- Cd3Sn3Se5Te in C2/m: PET-OMAD-S (machine-learned potential) volume 25 Å³ per atom
- cubic perovskite SrNbO₃ in Pm3̄m, (111) biaxial strain, ε = +1.6%: DFT-r2SCAN volume 13 Å³ per atom [observed: unstrained SrNbO3 (Pnma): volume = 13.07 Å³/atom (diffraction)]
- Sc4PdPt2Ga in R-3m, +0.75% uniaxial strain along [0001]: DFT-r2SCAN volume 18 Å³ per atom
- PbZn5Se6 in P3m1: DFT-r2SCAN volume 25 Å³ per atom
- ZrN in P63/mmc: PET-OMAD-S (machine-learned potential) volume 12 Å³ per atom [observed: ZrN (Fm-3m): volume = 11.99 Å³/atom (diffraction)]
- Fe3Ir2Ni5 in P3m1, +3% uniaxial strain along [0001]: PET-OMat-S (machine-learned potential) volume 12 Å³ per atom
- Na4 O5 Te1 in I4, (110) biaxial strain, ε = -0.5%: DFT-PBEsol volume 13 Å³ per atom [observed: unstrained Na4 O5 Te1 (P-1): volume = 11.88 Å³/atom (diffraction)]
- Ag6 Ge1 O8 S1 in I4₁/amd: DFT-r2SCAN volume 14 Å³ per atom [observed: volume = 14.42 Å³/atom (diffraction)]
- In8N3As4P in P3m1: DFT-r2SCAN volume 23 Å³ per atom
- Co1 Ga1 Ge1 in P4/nmm, (001) biaxial strain, ε = -1.2%: DFT (LDA) (remark: doubtful) volume 13 Å³ per atom
- K1 La1 O6 Ti2 in P4/mmm: revTPSS volume 12 Å³ per atom
- Pt3 Re1 Si4 Y2 in P4̄m2, (001) biaxial strain, ε = +4.5%: DFT-PBEsol volume 18 Å³ per atom
- Ti8PdAuZn2 in I4/mmm: DFT-PBEsol volume 16 Å³ per atom
- Co1 Ni3 Pd3 in R3m: EAM (force field) volume 13 Å³ per atom
- LaIr2GeSi in I4mm: LAK volume 19 Å³ per atom
- Ba2 Cd1 Te3 in Pnma: DFT-r2SCAN volume 38 Å³ per atom [observed: volume = 37.20 Å³/atom (293 K, diffraction)]
- C1 Ge4 Si4 Sn1 in Cm, (100) biaxial strain, ε = +0.75%: DFT-PBEsol volume 20 Å³ per atom
- Mo3 S3 Se7 Sn2 in P3m1: r²SCAN+rVV10 volume 22 Å³ per atom
- Pd3Mn7 in C2/m: DFT-PBEsol (remark: doubtful) volume 13 Å³ per atom
- L12 Pd3Sn in Pm-3m: DFT (LDA) volume 15 Å³ per atom [observed: volume = 15.71 Å³/atom (diffraction)]
- ordered CGe₀.₅Si₀.₅ in R3m, under 8 GPa: rev-vdW-DF2 volume 11 Å³ per atom
- Au3 Nb1 Zn2 in P4/mmm: DFT (LDA) volume 15 Å³ per atom
- Mo1 Rh1 in P4/mmm, (001) biaxial strain, ε = -1.6%: DFT-r2SCAN volume 14 Å³ per atom
- As4 Hf1 Ni4 Zr2 in Pm: DFT-r2SCAN volume 16 Å³ per atom
- C1 Si1 in P4̄m2: N12 volume 10 Å³ per atom [observed: C1 Si1 (51-layer polytype, R3m): volume = 10.34 Å³/atom (diffraction)]
- Hg5 Mg1 S6 in R32: DFT-r2SCAN volume 25 Å³ per atom
- CsCl-type CoSi in Pm-3m: PET-OMat-S (machine-learned potential) volume 11 Å³ per atom
- Al1 C4 Cs2 Ga1 O12 in P1̄, under uniaxial strain of -2% in the [100] direction: DFT-PBEsol volume 13 Å³ per atom
- As1 Cu3 S4 in P4̄3m, (111) biaxial strain, ε = +1%: BEEF-vdW volume 19 Å³ per atom [observed: unstrained As1 Cu3 S4 (Pmn21): volume = 18.27 Å³/atom (diffraction)]
- PdAu2InBi in P3m1: HISS volume 25 Å³ per atom
- LaAlSe2 in Cm, at 1.5 GPa: MACE-MPA-0 (machine-learned potential) volume 25 Å³ per atom
- B2 La1 V2 in I4/mmm: OFR2 volume 15 Å³ per atom